optPBE-vdW predicts that hexagonal Ba4O9Ta2 (space group #176) (at p = 12 GPa) has a volume of 16.0 Å³/atom. When Ba4O9Ta2 (P63/m) at ambient pressure is measured, the volume is 17.83 Å³/atom (diffraction). DFT-LDA predicts that monoclinic V2W5 (space group #12) has a computed band gap of 0.00 eV. DFT (PBEsol) predicts that tetragonal Fe5Mn2Pd (space group #99) has a net moment of 1.84 μB/atom. AM05 predicts that Sc2Zn (space group I4/mmm) (remark: doubtful: it includes the strain energy of another functional's geometry) has an energy of formation of -0.22 eV/atom. DFT-LDA predicts that COSe (space group R3m) (at 4 GPa) has a computed band gap of 2.82 eV. r2SCAN meta-GGA predicts that A15 IrTi3 (space group #223) (+1% uniaxial strain parallel to [001]) has a density of 8.938 g/cm³, a mean distance to the nearest neighbour of 2.567 Å, a shortest distance from Ti to its first shell of neighbours of 2.483 Å, a longest distance from Ti to its first shell of neighbours of 3.076 Å and a mean transverse strain of -0.463 %. mBJ gives LaCrO3 (space group R-3c) (+3% biaxial strain in the (10-10) plane, other dimensions held) a hole mass (harmonic mean over directions) of 5.162 m_e and a largest spin moment on one atom of 2.661 μB. In the lab, unstrained LaCrO3 (perovskite, Pnma) shows an ordered moment of 2.8 μB (for Cr). HSE06 hybrid DFT predicts that Ag2ZnGeS2Se2 (space group Fmm2) (on the lattice of Ag2CdGeS2Se2) has a computed band gap of 0.95 eV. HSE12s+SOC predicts that tetragonal AlRu2Y3 (space group #123) (at the lattice parameters of Y3Ru2In) has a computed band gap of 0.00 eV. MS0 predicts that rhombohedral BC3V6 (space group #146) (at the lattice parameters of V6C3N) has a density of states within about 0.2 eV of the Fermi level of 0.488 states/eV per atom. TASK gives tetragonal Mg5Zr4 (space group #139) (under biaxial strain of +2% in the (110) plane, other dimensions fixed) a density of states within about 0.2 eV of the Fermi level of 0.513 states/eV per atom. DFT (PBEsol) gives rhombohedral CuInO6Sn2 (space group #146) (-3% uniaxial strain parallel to [0001]) a volume of 12.1 Å³/atom.